Computed values

| compound | symmetry | functional | result | measured |
|---|---|---|---|---|
| InGaAlAs3 | P3m1 | GFN1-xTB (tight binding) | average volume per atom 23.6 Å^3/atom | - |
| 6H-silicon carbide | P63mc | DFT-HSE06 | calculated minimum direct energy gap 4.125 eV; shear modulus (VRH average) 201.3 GPa; isotropic Young's modulus in the Voigt–Reuss–Hill (VRH) scheme 468.9 GPa; c11 526.3 GPa; c12 116.8 GPa; c13 58.14 GPa | shear modulus = 194 GPa (6H, ceramic, representative of fully dense polycrystal), Young's modulus = 450 GPa (6H, approximate value), C11 = 500 GPa (6H, single crystal, 298 K, mixed polytype specimen, predominantly 6H), C12 = 95 GPa (6H, single crystal), C13 = 52 GPa (6-layer polytype, single crystal, 300 K); SiC (3C, F-43m): smallest direct gap = 6.0 eV (298 K) |